Computed values

r²SCAN run on PbSb2O6-type SrSb2O6 in P-31m finished: hydrostatic pressure coefficient of the energy gap = 46.6 meV/GPa, calculated bandgap volume deformation potential α_V = -4.21 eV, calculated slope of the minimum direct gap vs. ln(V/V_0) = -3.98 eV, hydrostatic bulk modulus = 90.5 GPa
r²SCAN run on SmSF in P4/nmm, #129 (remark: 4f levels left out) finished: hydrostatic pressure coefficient of the energy gap = -22.3 meV/GPa, calculated bandgap volume deformation potential α_V = 2.49 eV, calculated slope of the minimum direct gap vs. ln(V/V_0) = 2.49 eV, hydrostatic bulk modulus = 112 GPa
r2SCAN+rVV10 run on MgAl₂Se₄ in R3̄m, #166 finished: hydrostatic pressure coefficient of the energy gap = 77.7 meV/GPa, calculated bandgap volume deformation potential α_V = -2.61 eV, calculated slope of the minimum direct gap vs. ln(V/V_0) = -2.61 eV, hydrostatic bulk modulus = 33.6 GPa
r²SCAN run on orthorhombic perovskite magnesium titanate finished: hydrostatic pressure coefficient of the energy gap = 8.7 meV/GPa, calculated bandgap volume deformation potential α_V = -1.73 eV, calculated slope of the minimum direct gap vs. ln(V/V_0) = -1.73 eV, hydrostatic bulk modulus = 200 GPa [measured: MgTiO3 (R-3): bulk modulus = 161 GPa (single crystal, high-pressure single-crystal X-ray diffraction)]
r²SCAN run on Ca2PdNbO6 in P21/m finished: hydrostatic pressure coefficient of the energy gap = -19.2 meV/GPa, calculated bandgap volume deformation potential α_V = 2.98 eV, calculated slope of the minimum direct gap vs. ln(V/V_0) = 3.32 eV, slope of ln(magnetic moment) vs. ln(volume) = 0.32, hydrostatic bulk modulus = 156 GPa
r²SCAN run on CsC₂AsH₆Se₂ in C2/c, #15 finished: hydrostatic pressure coefficient of the energy gap = 27.6 meV/GPa, calculated bandgap volume deformation potential α_V = -0.24 eV, calculated slope of the minimum direct gap vs. ln(V/V_0) = -0.24 eV, hydrostatic bulk modulus = 8.8 GPa
r2SCAN+rVV10 run on MoO3-II in P21/m finished: hydrostatic pressure coefficient of the energy gap = -16.7 meV/GPa, calculated bandgap volume deformation potential α_V = 0.69 eV, calculated slope of the minimum direct gap vs. ln(V/V_0) = 1.29 eV, hydrostatic bulk modulus = 41.3 GPa
r2SCAN+U run on NaFe(SO4)2 in C2/m finished: hydrostatic pressure coefficient of the energy gap = 12.1 meV/GPa, calculated bandgap volume deformation potential α_V = -0.41 eV, calculated slope of the minimum direct gap vs. ln(V/V_0) = -0.45 eV, slope of ln(magnetic moment) vs. ln(volume) = 0.00, hydrostatic bulk modulus = 33.8 GPa
r²SCAN run on LaMg₂VN₄ in Pmn2₁, #31 finished: hydrostatic pressure coefficient of the energy gap = 2.1 meV/GPa, calculated bandgap volume deformation potential α_V = -0.25 eV, calculated slope of the minimum direct gap vs. ln(V/V_0) = -0.40 eV, hydrostatic bulk modulus = 120 GPa
r2SCAN+rVV10 run on C₄H₈BF₄LiO in P2₁/c, #14 finished: hydrostatic pressure coefficient of the energy gap = 230 meV/GPa, calculated bandgap volume deformation potential α_V = -2.74 eV, calculated slope of the minimum direct gap vs. ln(V/V_0) = -2.74 eV, hydrostatic bulk modulus = 11.9 GPa
r2SCAN+U run on CaMnP₄O₁₂ in C2/c, #15 finished: hydrostatic pressure coefficient of the energy gap = -92.2 meV/GPa, calculated bandgap volume deformation potential α_V = 4.45 eV, slope of ln(magnetic moment) vs. ln(volume) = 0.02, hydrostatic bulk modulus = 48.2 GPa
r²SCAN run on Sr2MgF6 in P21/c finished: hydrostatic pressure coefficient of the energy gap = 148 meV/GPa, calculated bandgap volume deformation potential α_V = -5.98 eV, calculated slope of the minimum direct gap vs. ln(V/V_0) = -6.17 eV, hydrostatic bulk modulus = 40.3 GPa